First-principles data

formula  space group  case  theory  atomic volume [Å^3/atom]  experimental value
potassium nickel lead oxide (K2NiPbO4)  P2/m, No. 10  -  GGA-PBEsol  13.8  -
intermetallic V6MnCo  Cmmm, No. 65  at 5 GPa  HSE  11.8  -
36H-SiC  P3m1  -  HSE  10.3  volume = 10.33 Å³/atom (diffraction)
ScNi2Si3  I4/mmm  +2% uniaxial strain along [100]  PET-MAD-S 1.6 (machine-learned potential)  14.2  -
ordered In0.2Ga0.8N  Cm, No. 8  at 3 GPa  GGA-PBEsol  11.9  -
Y2Pt3PdCd2  P3m1  -  PET-OMAD-S (machine-learned potential)  19.5  -
LiLuNiSn  F-43m  -  PET-OMat-S (machine-learned potential)  16.8  -
intermetallic PdCu8  I4/mmm, No. 139  +2.4% strain applied along the [001] axis  GGA-PBEsol  11.8  -
intermetallic Ca8Pd6CuAg  Fmm2, No. 42  -  GGA-PBEsol  23.0  -
Pb7Bi2  P-31m  -2.4% biaxial strain in the (0001) plane  r²SCAN  30.6  -
C30H32N2O2  P-1, No. 2  at 1 GPa  PET-MAD-S 1.6+D3(BJ) (machine-learned potential)  8.0  C30H32N2O2 (P-1) at ambient pressure: volume = 9.14 Å³/atom (293 K, diffraction)
Pb4Sn3Se2Te5  R3m  -1.5% biaxial strain in the (0001) plane  GGA-PBEsol  30.5  -